- Bi1 Nb1 O8 Si2 in I-4m2, No. 119, substitutional vanadium impurity at the Si site (site 1 of 2), 1 in 6: HSE theoretical largest gap near EF 0.675 eV, theoretical highest occupied to lowest unoccupied eigenvalue gap 0.015 eV, M_tot per cell 1 μB, largest single-site spin moment (m_max) 0.518 μB
- Mg1 O2 Sn1 in P2_1/m, No. 11, substitutional Ga impurity at the Sn site (GaSn), 1 in 8: GGA-PBEsol theoretical largest gap near EF 0.520 eV, theoretical highest occupied to lowest unoccupied eigenvalue gap 0.520 eV
- ordered Ge0.5Si0.5O2 in Pmn2_1, No. 31, neutral Si-on-Ge antisite (SiGe), 48-atom cell: HSE06@PBE theoretical largest gap near EF 4.957 eV, theoretical highest occupied to lowest unoccupied eigenvalue gap 4.957 eV
- monoclinic HfO2 in P21/c, N substituting for O (4-fold site), 12.5% N: HSE06@PBE theoretical largest gap near EF 2.937 eV, theoretical highest occupied to lowest unoccupied eigenvalue gap 1.516 eV, M_tot per cell 1 μB, largest single-site spin moment (m_max) 0.242 μB; vs experiment: undoped HfO2 (monoclinic, P21/c): band gap 5.8 eV
- ordered Ge0.25Sn0.75O2 in P2/m, No. 10, neutral Sn vacancy (VSn) (site 1 of 2), 48-atom cell: GGA-PBEsol (remark: doubtful: the moment doesn't fit the electron count, so bands are partly filled on this k-mesh) theoretical largest gap near EF 0.996 eV, theoretical highest occupied to lowest unoccupied eigenvalue gap 0.000 eV
- ordered Ge0.5Si2.5N4 in Pm, No. 6: HSE theoretical largest gap near EF 5.389 eV, theoretical highest occupied to lowest unoccupied eigenvalue gap 5.389 eV
- argutite (germania): PBE+D3(BJ) theoretical largest gap near EF 1.070 eV, theoretical highest occupied to lowest unoccupied eigenvalue gap 1.070 eV; vs experiment: band gap 4.68 eV (rutile)
- zinc-blende ZnS in F-43m, neutral Cu interstitial, 32-atom cell: LDA theoretical largest gap near EF 1.786 eV, theoretical highest occupied to lowest unoccupied eigenvalue gap 0.000 eV; vs experiment: ZnS (sphalerite, F-43m): band gap 3.8 eV (p-type)
- ordered W0.5Mo0.5O3 in P4mm, No. 99, substitutional F impurity at the O site (FO) (next to 1 W), 1 in 24: GGA-PBE theoretical largest gap near EF 0.331 eV, theoretical highest occupied to lowest unoccupied eigenvalue gap 0.000 eV
- Ge1 O7 Si1 Y2 in Cm, No. 8: PBE0@PBE theoretical largest gap near EF 7.120 eV, theoretical highest occupied to lowest unoccupied eigenvalue gap 7.120 eV
- GeSiN2O in P21: PBEsol0 theoretical largest gap near EF 6.079 eV, theoretical highest occupied to lowest unoccupied eigenvalue gap 6.079 eV
- InGa3O6 in Cm: HSE06@PBE theoretical largest gap near EF 3.285 eV, theoretical highest occupied to lowest unoccupied eigenvalue gap 3.285 eV; vs experiment: (In0.25Ga0.75)2O3 (alloy): band gap 4.55 eV (film)
- S4 Sn1 Ti1 in P-3m1, No. 164, substitutional N impurity at the S site (NS) (next to 3 Ti), under -0.8% of biaxial strain in the (0001) plane, 1 in 16: PBE+D3(BJ) theoretical largest gap near EF 0.459 eV, theoretical highest occupied to lowest unoccupied eigenvalue gap 0.000 eV
- tetragonal PTO, substitutional Cl impurity at the O site (ClO) (2-fold site), 1 in 18: PBE+U theoretical largest gap near EF 2.128 eV, theoretical highest occupied to lowest unoccupied eigenvalue gap 0.128 eV
- Ge2 O8 Si1 Sn1 in P1, No. 1, neutral O vacancy (VO) (site 2 of 8), 36-atom cell: HSE06@PBE theoretical largest gap near EF 4.741 eV, theoretical highest occupied to lowest unoccupied eigenvalue gap 4.741 eV
- Mg1 Te3 Zn2 in P3m1, No. 156: HSE03 theoretical largest gap near EF 1.998 eV, theoretical highest occupied to lowest unoccupied eigenvalue gap 1.998 eV
- In3 N7 Sc3 Y1 in R3m, No. 160, substitutional O impurity at the N site (ON) (site 7 of 7), 14.3% O: rSCAN theoretical largest gap near EF 0.286 eV, theoretical highest occupied to lowest unoccupied eigenvalue gap 0.000 eV
- LaYO3 (lanthanum yttrium oxide) in P3m1, No. 156, substitutional Zr impurity at the Y site (ZrY), 1 in 6: PBE+rVV10L theoretical largest gap near EF 3.783 eV, theoretical highest occupied to lowest unoccupied eigenvalue gap 0.000 eV
- Bi2In2As3Br3, sheet: HSE06@PBE theoretical largest gap near EF 0.936 eV, theoretical highest occupied to lowest unoccupied eigenvalue gap 0.936 eV
- Bi1 S3 Sb3 Te3, neutral S-on-Te antisite (STe) (site 1 of 3) in a sheet, 20-atom cell: r²SCAN theoretical largest gap near EF 0.951 eV, theoretical highest occupied to lowest unoccupied eigenvalue gap 0.951 eV
- CdAl2S4 (cadmium thioaluminate) in I4_1/amd, No. 141, substitutional Bi impurity at the Cd site (BiCd), 1 in 4: LAK theoretical largest gap near EF 1.498 eV, theoretical highest occupied to lowest unoccupied eigenvalue gap 0.000 eV; vs experiment: undoped CdAl2S4 (I-4): band gap 3.82 eV (single crystal, 295 K, transmittance and reflectance)
- Bi1 Ga1 O3 in R3c, No. 161, neutral O vacancy (VO), 30-atom cell: HSEsol theoretical largest gap near EF 2.451 eV, theoretical highest occupied to lowest unoccupied eigenvalue gap 2.451 eV
- SiGe5N8 in Pm, O substituting for N (site 1 of 8), 1 in 16: GGA-PBEsol theoretical largest gap near EF 1.750 eV, theoretical highest occupied to lowest unoccupied eigenvalue gap 0.000 eV
- ordered Mg0.5Zn0.5O in R-3m, No. 166, substitutional Cl impurity at the O site (ClO), under +2.4% of biaxial strain in the (0001) plane ({111} on the underlying cubic axes), 1 in 14: WC theoretical largest gap near EF 2.405 eV, theoretical highest occupied to lowest unoccupied eigenvalue gap 0.000 eV; vs experiment: Mg0.5Zn0.5O (alloy): band gap 4.5 eV (film)